DFT results

Task: estimate the PBEsol result for the (100) surface of PdNiGe2 (space group Pmn21) (7.0 Å film).
Answer: surface formation energy 1.48 J m⁻²

Q: What does PBE give for a Cr dopant on a Ni site in Ruddlesden–Popper potassium tetrafluoronickelate (1/4 substitution) (remark: doubtful: the moment doesn't fit the electron count, so bands are partly filled on this k-mesh)?
A: The total spin magnetic moment of the cell is 1.822 μB and the largest single-site spin moment (m_max) is 3.040 μB.

Task: estimate the PBE result for MgZn3Sn2Si2N8 (space group C2, no. 5).
Answer: mean Mg–neighbor distance (4 nearest neighbors) 2.103 Å and mean Zn–neighbor distance (4 nearest neighbors) 2.075 Å

Task: estimate the optB86b-vdW result for a (110) film of PdZnAl (about 8 Å thick, with Hg for the outermost Zn).
Answer: theoretical VBM–CBM gap 0.00 eV

Q: What does PBE+D3(BJ) give for a P dopant on a Se site in Al4SeS3 (space group P3m1, no. 156) (1/4 substitution)?
A: The largest single-site spin moment (m_max) is 0.194 μB.

Task: estimate the LDA result for WMo3Te4SSe3 (space group Pm, no. 6) (remark: doubtful: it includes the strain energy of another functional's geometry).
Answer: formation energy -0.50 eV/atom

Task: estimate the revPBE result for HfWN2 (space group P-6m2, no. 187).
Answer: theoretical VBM–CBM gap 0.00 eV

Q: What does r2SCAN give for a nanosheet of ZrSSe?
A: The ionization energy is 6.15 eV.

Q: What does vdW-DF-cx give for a sheet of HfSnS4 (space group C2/m) (1 layer)?
A: The ionization energy is 6.48 eV.

Task: estimate the r2SCAN result for a neutral Ge vacancy in TiSi2-type titanium digermanide (36-atom host supercell, Ti-rich regime) (remark: doubtful: it includes the strain energy of another functional's geometry).
Answer: energy of formation 0.73 eV

Q: What does PBE give for a W dopant on a Mo site in MoReS2Te2 (space group Imm2, no. 44) (1/4 substitution)?
A: The substitution energy is 0.45 eV.

Task: estimate the GFN1-xTB (tight binding) result for a Sb dopant on a S site (site 3 of 3) in TiMoS3Se (space group P3m1, no. 156) (1/12 substitution) (remark: doubtful: it relaxed to a cell whose proportions differ from the given one's by over 8%).
Answer: DOS within ~0.4 eV of EF 0.440 states/eV per atom

Task: estimate the PBEsol result for neutral Sn on the Ge site (next to 4 Si) in SnSi2CGe2 (space group P3m1, no. 156) (24-atom host supercell, chemical potentials taken from the elemental phases).
Answer: energy of formation 0.86 eV

Task: estimate the ADP (force field) result for the (11-20) surface of TaCu (space group R-3m) (9.8 Å film).
Answer: surface formation energy 2.22 J m⁻²

Q: What does r2SCAN give for SiGeN2O (space group Cc, no. 9)?
A: The atomic volume is 12.8 Å³ per atom.

Q: What does r2SCAN give for an As dopant on an In site (next to 10 Au and 2 Ni) in Ni5Au7AgIn3 (space group Amm2, no. 38) (1/6 substitution) (remark: doubtful: it includes the strain energy of another functional's geometry)?
A: The substitution energy is 1.31 eV.

Q: What does PBE+D3(BJ) give for Cu2HgI4 (space group P-42m)?
A: The atomic volume is 32.9 Å³ per atom.
As measured, Cu2HgI4 (P-42m) has a volume of 32.40 Å³/atom (diffraction).

Q: What does PET-MAD-S 1.6+D3(BJ) (machine-learned potential) give for MoSeTe (space group Pmn2_1, no. 31)?
A: The B0 is 34 GPa.

Task: estimate the PBEsol result for a Ta dopant on a Nb site in TiNbGe4 (space group F222, no. 22) (with 16.7% tantalum).
Answer: DOS within ~0.4 eV of EF 0.355 states/eV per atom

Q: What does LDA give for AuGaTe2 (space group P3m1, no. 156)?
A: The theoretical VBM–CBM gap is 0.00 eV.

Task: estimate the PBE result for a Fe dopant on a Ni site (site 3 of 3) in NiCuAl3 (space group P3m1, no. 156) (1/9 substitution).
Answer: DOS within ~0.4 eV of EF 0.228 states/eV per atom

Q: What does PBEsol give for the (11-20) face of CoNiSi4 (space group R-3m, no. 166) (5.7 Å thin film)?
A: The workfunction is 4.94 eV.

Task: estimate the LAK result for a Pb dopant on a Sn site in Ti2CSn MAX phase (1/8 substitution) (remark: doubtful: it includes the strain energy of another functional's geometry).
Answer: substitution energy 0.66 eV

Task: estimate the r²SCAN+D3(BJ)+SOC result for a Zn dopant on an In site in indium(III) arsenide (space group Pa-3, no. 205) (1/16 substitution) (remark: doubtful: it includes the strain energy of another functional's geometry).
Answer: substitution energy 0.55 eV

Q: What does PBEsol give for the (110) surface of ScTaGa2As2 (space group F222) (4.4 Å film)?
A: The average distance from each atom to its closest neighbor is 2.558 Å, the separation of the film's two opposite outermost atomic planes is 3.098 Å and the shortest nearest-neighbor distance is 2.485 Å.

Q: What does PET-MAD-S 1.6 (machine-learned potential) give for SnGe2Si21 (space group Cmm2, no. 35)?
A: The B0 is 77 GPa.

Q: What does revPBE give for the (100) surface of PNbS4 (space group I-4) (5.6 Å film) (remark: doubtful: the cells may differ in a second way, such as a distortion that only some of them made, so their differences needn't come from the stated change)?
A: The ionization energy is 6.03 eV.

Task: estimate the PBEsol result for the (11-20) face of Al2PSb (space group P3m1, no. 156) (6.1 Å thin film).
Answer: EA 4.64 eV

Task: estimate the PBE result for the (110) face of silicon dioxide (space group I-4, no. 82) (6.3 Å thin film).
Answer: average distance from each atom to its closest neighbor 1.599 Å, separation of the film's two opposite outermost atomic planes 5.772 Å and shortest nearest-neighbor distance 1.533 Å

Q: What does PBEsol give for the (110) surface of thortveitite (Sc2Si2O7) (space group C2/m) (5.1 Å film)?
A: The theoretical VBM–CBM gap is 3.53 eV.

Q: What does LDA give for the (11-20) face of rhombohedral germanium monotelluride (6.3 Å thin film)?
A: The theoretical lowest direct bandgap is 0.697 eV.

Task: estimate the r2SCAN result for GaAlSb2 (space group Cm, no. 8) (remark: doubtful: it includes the strain energy of another functional's geometry).
Answer: formation energy 0.08 eV/atom